Calculated properties

sillimanite (Al2SiO5)
functional: r²SCAN
theoretical smallest direct gap: 6.139 eV
experimental value: band gap = 9.1 eV (single crystal, XPS valence edge plus core-level electron energy loss onset)